Within HSE12, inverse Heusler Mn2FeAl (remark: doubtful) is found to have a volume of 16 Å³ per atom.
Within PBEsol, cubic BaSrSn [F-43m] is found to have a volume of 45 Å³ per atom.
Within TM, β-Sn [I41/amd] is found to have a volume of 26 Å³ per atom. In experiments on it, the volume is 27.06 Å³/atom (298 K, diffraction).
Within PBEsol, cubic Mg3GeN [Pm-3m] is found to have a volume of 15 Å³ per atom.
hexagonal Ti3MgN2 [P6_3/mmc] was studied in HISS, where its volume equals 13 Å³ per atom.
Within PET-OMAD-S (machine-learned potential), SiGe5 [P-4m2] is found to have a volume of 22 Å³ per atom.
orthorhombic Tl2PdO2 [Cmc2_1] was studied in PBEsol, where its volume equals 19 Å³ per atom.
RbKCl2 [Fm-3m] was studied in SOGGA, where its volume equals 28 Å³ per atom.
tetragonal RhNiSi2 [P4mm] was studied in AM05, where its volume equals 12 Å³ per atom.
Within r2SCAN, rhombohedral YC3O6H3 [R3m] is found to have a volume of 9 Å³ per atom.
CuInSiS4 [I-4] was studied in HSE06, where its volume equals 22 Å³ per atom.
Within optPBE-vdW, tetragonal CaPtAu2 [P4/mmm] is found to have a volume of 19 Å³ per atom.